Simulation summary

With r2SCAN+U, we obtain for Ag$_{3}$NiNbO$_{5}$ (P$\bar{1}$) a computed energy gap of 0.47 eV.

With HSE06, we obtain for RbCO$_{2}$N$_{4}$ (C2/c) a computed energy gap of 2.38 eV.

With HSE06, we obtain for Cd2Os2O7 (Fd-3m) a computed energy gap of 1.56 eV. In the lab, Cd2Os2O7 (Fd-3m) shows a band gap of 0.08 eV (pyrochlore, resistivity).

With r2SCAN, we obtain for Ta$_{5}$B$_{3}$ (P2/m) a computed energy gap of 0.00 eV.

With HSE06, we obtain for Zn$_{8}$Se$_{7}$S (C2) a computed energy gap of 2.42 eV.

With r2SCAN+rVV10, we obtain for Sn2SbO6 (P-6c2) a computed energy gap of 0.00 eV.

With r2SCAN, we obtain for LiMgAlIrO$_{6}$ (C2) a computed energy gap of 0.73 eV.

Calculations on Ruddlesden-Popper Ca$_{2}$MnO$_{4}$ (I4$_{1}$/acd) with r2SCAN+U yield a computed energy gap of 1.62 eV.

Calculations on AgCd$_{2}$AlTe$_{4}$ (I$\bar{4}$2m) with HSE06 yield a computed energy gap of 1.83 eV.

Calculations on Re$_{2}$RuP$_{3}$ (Pnma) with r2SCAN+rVV10 yield a computed energy gap of 0.00 eV.

Calculations on HfTaN$_{3}$ (Pcca) with r2SCAN yield a computed energy gap of 1.14 eV.

Calculations on PBrO4 (I-4) with HSE06 yield a computed energy gap of 4.11 eV.

With HSE06, we obtain for CuGaAl2PN5 (P1) a computed energy gap of 3.27 eV.

Calculations on LaZr$_{3}$N$_{5}$ (Pnma) with r2SCAN yield a computed energy gap of 1.14 eV.

Calculations on NbGe$_{6}$ (I222) with r2SCAN yield a computed energy gap of 0.00 eV.

Calculations on Co$_{2}$O(SO$_{4}$) (C2/m) with HSE06 yield a computed energy gap of 3.56 eV.